Simulation summary

DFT-PBEsol run on AlInPSb (space group Pmm2, no. 25) finished: lattice parameter a = 4.203 Å, b lattice parameter = 4.271 Å, lattice constant c = 6.010 Å, density = 4.533 g/cm³, average distance from each atom to its closest neighbor = 2.522 Å
vdW-DF-cx run on cubic perovskite BaZrO₃, -2.4% uniaxial strain along [110] finished: total energy per atom referenced to zero strain = 6.471 meV atom⁻¹, σ (uniaxial, tension positive) = -5.892 GPa
optB88-vdW run on InB₃N₄ (space group Imm2, no. 44) finished: calculated bandgap = 0.17 eV
DFT-r2SCAN run on SnMgO2 (space group P4mm) (remark: doubtful: it includes the strain energy of another functional's geometry) finished: ΔEf = -1.89 eV atom⁻¹
DFT-r2SCAN run on Mg6CdZnO8 (space group Cmmm) (remark: doubtful: it includes the strain energy of another functional's geometry) finished: ΔEf = -2.58 eV atom⁻¹
DFT-PBEsol run on tin zinc fluoride Sn₂ZnF₆ (space group Immm, no. 71) finished: ΔEf = -2.16 eV atom⁻¹
DFT-r2SCAN run on Al₃B₅N₈ (space group Cm, no. 8), -2% uniaxial strain along [100] finished: volume = 7.4 Å³ per atom
DFT-PBE run on Sn₃SSe₂ (space group P-3m1, no. 164) finished: density = 5.655 g/cm³, average distance from each atom to its closest neighbor = 2.977 Å, lattice parameter a = 4.229 Å, lattice constant c = 10.35 Å, average Sn-site bond length (6 nearest neighbors) = 2.990 Å
DFT-PBEsol run on ordered Mg₀.₅Zn₀.₅O (space group P-3m1, no. 164), -2.4% uniaxial strain along [11-20] finished: lowest optical-branch frequency at the BZ center (negative for an imaginary mode) = 78.82 1/cm
DFT-PBEsol run on In₆P₃As₂Sb (space group P-4m2, no. 115), -2.4% uniaxial strain along [110] finished: average transverse strain = 0.887 %
PET-OMAD-S (machine-learned potential) run on HfMoCAs (space group P3m1) finished: B0 = 192 GPa
MACE-MPA-0 (machine-learned potential) run on CdHgSSe (space group P3m1, no. 156) finished: GH = 13.75 GPa, VRH Young's modulus = 37.30 GPa, elastic stiffness constant C11 = 60.86 GPa, elastic stiffness constant C12 = 35.41 GPa, elastic stiffness constant C13 = 29.96 GPa, elastic stiffness constant C33 = 79.28 GPa
DFT (LDA) run on SnSi5 (space group I-4m2) finished: volume = 21.5 Å³ per atom
DFT-PBEsol run on cobalt nickel silicide CoNiSi₄ (space group P4/mmm, no. 123), +2% biaxial strain in the (001) plane finished: strain along the (001) plane normal = -2.217 %
PET-MAD-S 1.6+D3(BJ) (machine-learned potential) run on CsCl-type RbI (space group Pm-3m), -1% biaxial strain in the (001) plane finished: volume = 41.2 Å³ per atom [experiment: unstrained RbI (Fm-3m): volume = 49.21 Å³/atom (diffraction)]
revPBE run on Co₂CuAl intermetallic (space group P4/mmm, no. 123) (remark: doubtful: it includes the strain energy of another functional's geometry) finished: ΔEf = -0.10 eV atom⁻¹
DFT-PBEsol run on scandium aluminum oxide ScAl₃O₆ (space group Cm, no. 8), +2.4% biaxial strain in the (100) plane finished: average electron effective mass = 0.81 m₀
DFT-PBEsol run on barium zirconium titanium oxide Ba₂ZrTiO₆ (space group Fm-3m, no. 225), started as Fm-3m finished: volume = 13.6 Å³ per atom
DFT-PBE run on YTaAg₂Cu₈ intermetallic (space group R3m, no. 160), -1% biaxial strain in the (0001) plane finished: DOS near EF (about ±0.4 eV) = 0.443 states/eV per atom, total energy per atom referenced to zero strain = 2.391 meV atom⁻¹, ⟨σ∥⟩ (tension positive) = -2.492 GPa
DFT (LDA) run on ScAlN2 (space group R-3m) finished: volume = 9.5 Å³ per atom
PET-OMat-S (machine-learned potential) run on Fe₂PtNi intermetallic (space group Pmm2, no. 25) finished: B0 = 165 GPa
PET-MAD-S 1.6 (machine-learned potential) run on LiIrIn₂ intermetallic (space group Fm-3m, no. 225) finished: GH = 42.49 GPa, VRH Young's modulus = 112.7 GPa, elastic stiffness constant C11 = 129.9 GPa, elastic stiffness constant C12 = 96.89 GPa, elastic stiffness constant C44 = 78.38 GPa, Poisson's ratio (Voigt–Reuss–Hill average) = 0.326
PET-OMat-S (machine-learned potential) run on Mg2ZnSTe2 (space group P3m1) finished: lowest optical-branch frequency at the BZ center (negative for an imaginary mode) = 32.83 1/cm
DFT-PBEsol run on ScHfFe4 (space group F-43m) finished: DOS near EF (about ±0.2 eV) = 0.771 states/eV per atom, spin polarization near the Fermi level = 21.25 %, maximum atom-resolved spin moment = 1.721 μ_B
DFT-PBE run on Ni2GeSi (space group Pm) finished: lattice parameter a = 5.785 Å, b lattice parameter = 3.219 Å, lattice constant c = 8.113 Å, density = 7.196 g/cm³, average distance from each atom to its closest neighbor = 2.367 Å, β angle of the conventional unit cell = 92.18 degrees
RPBE run on ordered Hf₀.₅Ti₀.₅O₂ (space group Pnc2, no. 30), +2.4% biaxial strain in the (001) plane, other dimensions held finished: total energy per atom referenced to zero strain = 16.90 meV atom⁻¹, ⟨σ∥⟩ (tension positive) = 9.512 GPa
PET-OMAD-S (machine-learned potential) run on Mo₆NiRh intermetallic (space group Pm-3, no. 200), -1% biaxial strain in the (110) plane finished: total energy per atom referenced to zero strain = 3.474 meV atom⁻¹, ⟨σ∥⟩ (tension positive) = -3.873 GPa
GFN1-xTB (tight binding) run on ordered Ge₀.₂₅Si₀.₇₅ (space group P3m1, no. 156), +1% biaxial strain in the (10-10) plane finished: total energy per atom referenced to zero strain = 2.236 meV atom⁻¹, ⟨σ∥⟩ (tension positive) = 1.566 GPa
rigid-ion Morse (force field) run on alpha-Cr₂O₃, -1% biaxial strain in the (10-10) plane finished: total energy per atom referenced to zero strain = 2.446 meV atom⁻¹, ⟨σ∥⟩ (tension positive) = -4.010 GPa
DFT-PBE run on oldhamite (CaS) (remark: without LO-TO splitting) finished: maximum zone-center phonon frequency (no LO-TO splitting) = 215 1/cm [experiment: highest zone-centre phonon = 229 cm⁻¹ (single crystal, infrared reflection)]
DFT-r2SCAN run on BiCuSeO (space group P4/nmm), at 5 GPa finished: lattice parameter a = 3.875 Å, lattice constant c = 8.776 Å, density = 9.263 g/cm³, average distance from each atom to its closest neighbor = 2.391 Å, minimum first-shell distance around Bi = 2.309 Å, maximum first-shell bond length around bismuth = 2.309 Å [experiment: BiCuSeO (P4/nmm) at ambient pressure: density = 8.9 g/cm³ (298 K, theoretical density from cell); BiCuSeO (ZrCuSiAs-type tetragonal, P4/nmm) at ambient pressure: a = 3.921, c = 8.913 Å (powder, XRD refinement)]
PET-OMat-S (machine-learned potential) run on CoPt₂Ni intermetallic (space group Cmmm, no. 65) finished: GH = 93.89 GPa, VRH Young's modulus = 240.1 GPa, Poisson's ratio (Voigt–Reuss–Hill average) = 0.279, polycrystalline P-wave velocity = 4.404 km/s, vt (polycrystal) = 2.440 km/s, Debye temperature from elastic constants = 341.0 K